| formula | space group | case | method | result | experiment |
|---|---|---|---|---|---|
| Cu2HgSnS4 | I-42m | - | r2SCAN meta-GGA | heat of formation -0.4 eV per atom | - |
| GaTeCl | P3m1 | - | r2SCAN+rVV10 | density 4.21 g/cm3; E<sub>compound</sub> − E<sub>competing</sub> phases 32 meV per atom; energy of cohesion 3.13 eV per atom | GaTeCl (phase not stated): density 4.17 g/cm³ |
| BiCdO<sub>2</sub>Br | I4mm, tetragonal | (100) surface, against: water | r2SCAN+rVV10 | E<sub>vac</sub> − E<sub>VBM</sub> (slab's XC functional) 5.17 eV; EA (slab functional) 3.31 eV | - |
| DyRuSi | Pnma, orthorhombic | - | r2SCAN meta-GGA | density 9.12 g/cm3; E<sub>compound</sub> − E<sub>competing</sub> phases 7 meV per atom; Fermi-level density of states 0.75 per eV per atom | - |
| RbCuSe | P6<sub>3</sub>/mmc, hexagonal | neutral missing Se atom, selenium-rich environment | r2SCAN meta-GGA | E<sub>form</sub> 3.7 eV | - |
| zircon-type hafnium orthosilicate | - | - | r2SCAN+rVV10 | V/N 11 Å³/atom | volume 10.73 Å³/atom (diffraction) |
| NiPt<sub>2</sub>B<sub>2</sub> | R-3m, rhombohedral | (0001) surface, without spin polarization | DFT (PBE) | surface energy per unit area 1.5 J/m2 | - |
| Mg<sub>3</sub>ZnGaTaO<sub>8</sub> | R3m, rhombohedral | - | r2SCAN meta-GGA | magnetization M 0.0 μ_B/atom | - |
| TlScS<sub>2</sub> | P3m1, trigonal | (10-13) surface | r2SCAN+rVV10 | surface energy per unit area 0.4 J/m2 | - |
| CaCu<sub>2</sub>S<sub>2</sub> | P-3m1, trigonal | - | r2SCAN meta-GGA | heat of formation -1.1 eV per atom | - |
| CoRhO<sub>3</sub> | Pna2<sub>1</sub>, orthorhombic | (100) surface, without spin polarization | r2SCAN meta-GGA | surface energy per unit area 2.1 J/m2 | - |
| perovskite NdRhO<sub>3</sub> | - | - | r2SCAN meta-GGA | V/N 12 Å³/atom | volume 12.01 Å³/atom (294 K, diffraction) |